Within r2SCAN meta-GGA, Pb<sub>6</sub>STe<sub>5</sub> in C2/m ((010) biaxial strain, ε = -1%) is found to have an atomic volume of 33.0 Å³/atom.
Within HSE06 hybrid DFT, MgCdH4F8 in F222 is found to have a CBM effective mass of 0.58 m_0.
Within PBEsol+DMFT, IrCo<sub>3</sub>Ni in Imm2 ((010) biaxial strain, ε = +1%) is found to have a long-time d-shell moment in the paramagnet (maximum over sites) of 0.885 Bohr magnetons, a largest instantaneous d-shell magnetic moment of 1.643 Bohr magnetons and a m*/m<sub>band</sub> of 2.029.
C<sub>10</sub>H<sub>12</sub>N<sub>2</sub>O<sub>8</sub>S<sub>2</sub> in P-1 was studied in rVV10, where its formation energy equals -0.47 eV atom⁻¹.
Co<sub>2</sub>Cu<sub>4</sub>Al in C2/m ((001) biaxial strain, ε = -1%) was studied in PBEsol+DMFT, where its long-time d-shell moment in the paramagnet (maximum over sites) equals 0.443 Bohr magnetons, its largest instantaneous d-shell magnetic moment equals 1.463 Bohr magnetons and its m*/m<sub>band</sub> equals 1.612.
Within DFT (PBEsol), SbIn<sub>3</sub>S<sub>4</sub>Te<sub>2</sub> in Cm (-0.8% strain applied along the [001] axis) is found to have an atomic volume of 31.0 Å³/atom.
Mg<sub>7</sub>Se<sub>5</sub>Te<sub>2</sub> in R3m (+1% strain applied along the [11-20] axis) was studied in r2SCAN meta-GGA, where its atomic volume equals 28.3 Å³/atom.
Within HSE06 hybrid DFT, BaRu<sub>2</sub>SbP in I4mm is found to have an atomic volume of 22.1 Å³/atom.
In<sub>6</sub>AlSb<sub>7</sub> in R3m was studied in r2SCAN meta-GGA (remark: doubtful: the gap is so narrow that the bands may be inverted), where its CBM effective mass equals 0.02 m_0.
Within HSE06 hybrid DFT, Mg<sub>2</sub>SiGeO<sub>6</sub> in C2/m is found to have a theoretical band gap of 5.73 eV.
Within r2SCAN meta-GGA, Ni2Al3 in I4/mmm is found to have an atomic volume of 12.5 Å³/atom.
orthorhombic GeSe (-1.5% strain applied along the [010] axis) was studied in r2SCAN+rVV10, where its theoretical band gap equals 0.91 eV. When unstrained GeSe (Pnma) is measured, the band gap is 1.2 eV (optical).
Cs2CuBrCl6 in I4/mmm (+4.5% shear strain between [001] and [100]) was studied in DFT (PBEsol), where its CBM effective mass equals 0.25 m_0.
Within HSE03, FeNi3 in I4/mmm is found to have an electronic density of states near the Fermi level (within about 0.2 eV) of 0.334 states/eV per atom, a spin polarisation near the Fermi level of -34.76 % and a highest spin magnetic moment among all atomic sites of 3.450 Bohr magnetons. In the lab, FeNi3 (Pm-3m) shows an ordered moment of 2.75 μB (for Fe, neutron diffraction).
Within PET-OMat-S (machine-learned potential), ordered Sr<sub>1.5</sub>Ca<sub>1.5</sub>Zn in Pmm2 (remark: without LO-TO splitting) is found to have an ω<sub>max</sub>(Γ) of 154 cm⁻¹.
Fr<sub>2</sub>PtF<sub>6</sub> in Fm-3m was studied in MN12-SX, where its theoretical band gap equals 5.42 eV.